DFT results

r²SCAN+rVV10 predicts that the (010) facet of AgAsSe (Pnma) has a workfunction of 5.20 eV.
r²SCAN predicts that NiZr2Te4 (P-1) has a ρ_calc of 6.01 g/cc, an E_hull (compound itself excluded from the hull) of 4 meV per atom, an energy of cohesion of 4.50 eV atom⁻¹ and a N(E_F) of 0.09 per eV per atom.
r²SCAN gives Mg4HfSn4GeF30 (P1) a G of 25 GPa and a Young modulus of 55 GPa.
HSE predicts that lithiated spinel lithium manganese dioxide has an atomic volume of 9.2 Å³/atom. When it is measured, the volume is 9.22 Å³/atom (diffraction).
r²SCAN+D4 gives LiBiO2(OH)2 (Pm) an atomic volume of 10.4 Å³/atom.
r²SCAN+U predicts that the neutral molybdenum vacancy in LiMoO2 (R-3m) (Mo-rich) has a ΔE_f of 1.69 eV.
r²SCAN gives Dy2NiSi6 (Cmce) an E_form of -0.60 eV atom⁻¹.
r²SCAN predicts that the (2-1-12) facet of HfTi2Sn3B2O9N2 (P312) (remark: perhaps lowered by a distortion) has a surface formation energy of 0.75 J/m².
derived from HSE06, and from the study of self-trapping (r²SCAN+rVV10, with the carrier's self-interaction removed), with any spin-orbit correction predicts that Cs4HfSeS3 (P-43n) has a calculated bandgap with any SOC correction, minus the depth of the hole polaron level of 2.99 eV.
r²SCANh predicts that La8Ta6WSiO32 (P1) has an atomic volume of 13.4 Å³/atom.
r²SCAN gives Zr5CTe3 (C2/m) (no spin) an atomic volume of 26.9 Å³/atom.
r²SCAN gives the (010) facet of ZnBeS2 (Pna21) an ionization energy of 6.56 eV.